Task: estimate the DFT-r2SCAN result for Sr3RuFe2O9 in #164 ((11-20) biaxial strain, ε = -1%).
Answer: volume 11.6 Å³ per atom

Q: What does DFT-PBEsol give for Sr2HfTiSe6 in #99 (pressure: 1 GPa)?
A: The volume is 25.7 Å³ per atom.

Task: estimate the optPBE-vdW result for ZnInPTe in #160.
Answer: volume 28.3 Å³ per atom

Q: What does DFT-PBEsol give for In3GaAs2Sb2 in #25 ((001) biaxial strain, ε = +1.5%)?
A: The volume is 30.3 Å³ per atom.

As measured, C8H4Cl2N2 (C2/c) at ambient pressure has a volume of 12.25 Å³/atom (120 K, diffraction).
Q: What does r2SCAN+D3(BJ) give for C8H4Cl2N2 in #15 (pressure: 8 GPa)?
A: The volume is 9.2 Å³ per atom.

Q: What does HSE06+D3 give for Ga6Al2Se5S3 in #156 (pressure: 1 GPa)?
A: The volume is 23.0 Å³ per atom.

Q: What does r2SCAN+D3(BJ) give for Sb8Se5STe6 in Cm (+1.5% uniaxial strain along [100])?
A: The volume is 29.8 Å³ per atom.

Measurements on TaGe2 (P6222) find a volume of 15.79 Å³/atom (diffraction).
Q: What does DFT-r2SCAN give for TaGe2 in P6222?
A: The volume is 16.0 Å³ per atom.

Task: estimate the DFT-HSE06 result for CsBiCl6 in #166.
Answer: volume 36.5 Å³ per atom

Task: estimate the MACE-MPA-0 (machine-learned potential) result for Ge5Si10C in #156.
Answer: volume 20.2 Å³ per atom

Task: estimate the DFT-PBEsol result for BaPdAgBiSb in #28 (pressure: 4.5 GPa).
Answer: volume 24.3 Å³ per atom

Task: estimate the DFT-PBEsol result for Hf3TiN2 in Amm2 (-1% biaxial strain in the (001) plane).
Answer: volume 14.1 Å³ per atom

Measurements on Rb2O (Fm-3m) at ambient pressure find a volume of 25.52 Å³/atom (diffraction).
Q: What does DFT-HSE06 give for antifluorite dirubidium oxide (pressure: 0.5 GPa)?
A: The volume is 25.4 Å³ per atom.

Task: estimate the DFT-r2SCAN result for ZrRh6Al in P4/mmm (+2% biaxial strain in the (001) plane).
Answer: volume 14.7 Å³ per atom

Q: What does DFT-r2SCAN give for MnNi5Ga6 in #71 ((001) biaxial strain, ε = +1%) (remark: not the ground state; doubtful: it relaxed to a cell whose proportions differ from the given one's by over 8%)?
A: The volume is 12.4 Å³ per atom.

Q: What does DFT-PBEsol give for PdCu4Ag in #216?
A: The volume is 13.0 Å³ per atom.